Compound, Symmetry, expt., Functional, Result
F₄In₂O₂, No. 12, -, HSE06 hybrid DFT, theoretical least direct gap 3.89 eV
Ag₃LuS₆Sb₂, No. 148, -, HSE06 hybrid DFT, theoretical least direct gap 2.51 eV
YBi3O6, R-3, -, HSE06 hybrid DFT, theoretical least direct gap 3.62 eV; theoretical band gap with spin-orbit coupling 3.21 eV
As₂O₉V₃, No. 100, -, r²SCAN+U, theoretical least direct gap 2.25 eV; theoretical band gap with spin-orbit coupling 2.18 eV
Ga₄InN₅, No. 82, "Ga4InN5 (alloy, P63mc): band gap = 2.58 eV (film, 51 nm, band-edge photoluminescence peak)", r2SCAN meta-GGA, theoretical least direct gap 1.55 eV
CdGeO₈S₂, No. 12, -, HSE06 hybrid DFT, theoretical least direct gap 5.23 eV; theoretical band gap with spin-orbit coupling 4.86 eV
monoclinic Y2O3, C2/m, Y2O3 (Ia-3): band gap = 5.7 eV, r2SCAN meta-GGA, theoretical least direct gap 4.78 eV
lithium gadolinium molybdate, No. 13, -, HSE06 hybrid DFT, theoretical least direct gap 4.42 eV; theoretical band gap with spin-orbit coupling 4.41 eV